TASK run on In4PAsSb2 [I-42m] finished: hole effective mass m_h* harmonically averaged over directions = 0.070 m_0
r2SCAN+SOC run on TiRhCo2 [I4/mmm], at 4.5 GPa finished: average DOS within approximately ±0.2 eV of the Fermi level = 1.043 states/eV per atom
PET-OMat-S+D3(BJ) (machine-learned potential) run on NiAgC4N4 [Cmcm] finished: ΔH_f = 0.5 eV/atom
r2SCAN meta-GGA run on LiAgTa2Se6 [R3] (remark: without LO-TO splitting) finished: highest Γ-point phonon frequency = 281 cm^-1
DFT (PBEsol) run on CaCuRuSi2 [I-4m2] finished: lowest optical-branch frequency at the BZ center (negative for an imaginary mode) = 160.5 cm^-1
DFT (PBEsol) run on Ga4P3N [Pm-3m] finished: ΔH_f = 0.2 eV/atom
r2SCAN+D3(BJ) run on mercury(II) selenide [Pnma] (remark: without LO-TO splitting) finished: highest Γ-point phonon frequency = 197 cm^-1 [experimental value: HgSe (F-43m): highest zone-centre phonon = 133 cm⁻¹ (90 K, Raman scattering)]
HISS run on Ti3Nb3Si4 [Amm2] finished: theoretical VBM–CBM gap = 0.0 eV
r2SCAN meta-GGA run on wurtzite beryllium telluride, +2.4% biaxial strain in the (0001) plane, other dimensions held finished: ⟨d_NN⟩ = 2.476 Å, minimum first-shell coordination distance d_min of Be = 2.476 Å, longest Be–neighbour distance in the first coordination sphere = 2.497 Å
DFT-LDA run on ordered Mg0.5Zn0.5O [P-3m1], +1% uniaxial strain along [0001] finished: strain energy per atom = 0.867 meV per atom, uniaxial stress σ (positive in tension) = 3.030 GPa
HSE06+D3(BJ) run on ordered Zn0.5Cd0.5AlCl4 [P1] (remark: doubtful) finished: hole effective mass m_h* harmonically averaged over directions = 2.846 m_0
OFR2 run on ScCu4In [F-43m], +2.4% uniaxial strain along [001] finished: cell volume per atom = 14 Å^3/atom
r2SCAN meta-GGA run on ordered In0.6Ga0.4P0.4Sb0.6 [C2], -1.6% biaxial strain in the (010) plane finished: theoretical VBM–CBM gap = 0.6 eV
rMS-RPBEl run on TaTiSi2 [Pmn21] finished: average DOS within approximately ±0.2 eV of the Fermi level = 0.490 states/eV per atom
vdW-DF3-opt2 run on TaNiSb [P63/mmc] finished: theoretical VBM–CBM gap = 0.0 eV
DFT (PBEsol) run on Nb7Pt [P4/mmm] (remark: without LO-TO splitting) finished: highest Γ-point phonon frequency = 249 cm^-1